DFT results

GGA-PBEsol run on AsCrP (No. 12) finished: shortest distance from As to its first shell of neighbours = 2.448 Å, longest distance from As to its first shell of neighbours = 2.794 Å
r²SCAN run on AlInN3Sc (No. 164), P-3m1 ordering, 17% unlike pairs finished: hole mass (harmonic mean over directions) = 0.626 m_e, energy relative to the P-3m1 order with 33% unlike pairs = -6.277 meV/atom
GGA-PBEsol run on LiNbO2S (No. 9) finished: shortest distance from Nb to its first shell of neighbours = 1.846 Å, longest distance from Nb to its first shell of neighbours = 2.174 Å
GGA-PBE run on Mo2FeB2 (Pmc21) finished: net magnetic moment = 0.0 μB/atom
SevenNet-l3i5 (machine-learned potential) run on Al2GaInN4 (No. 8) finished: volume = 12 Å³/atom
GGA-PBE run on Fe3O6Ti (No. 146), (0001)-plane biaxial strain: +2% finished: density of states within about 0.2 eV of the Fermi level = 0.621 states/eV per atom, spin polarisation near the Fermi level = -48.55 %, largest spin moment on one atom = 3.651 μB, energy relative to the unstrained cell = 7.155 meV/atom, mean in-plane stress, positive in tension = 6.014 GPa
GGA-PBEsol run on ordered Ge0.5Si0.5O2 (No. 5) finished: theoretical smallest direct gap = 4.126 eV
GW (G0W0 from PBE) run on cubic double perovskite MgO6Sr2Te finished: theoretical band gap = 5.0 eV
GGA-PBEsol run on CdMgO6W2 (No. 31), (010)-plane biaxial strain: -2.4% finished: volume = 11 Å³/atom
GGA-PBE run on B2 HfRu (Pm-3m) finished: volume = 17 Å³/atom; vs experimental value: volume 16.90 Å³/atom (diffraction)
GGA-PBEsol run on Ga2InO6Sc (No. 164), +4.5% [0001]/[1-100] shear strain finished: theoretical smallest direct gap = 1.963 eV
MACE-MPA-0 (machine-learned potential) run on MoN2Nb (No. 187) finished: lowest optical phonon at the zone centre (negative if imaginary) = 86.86 cm⁻¹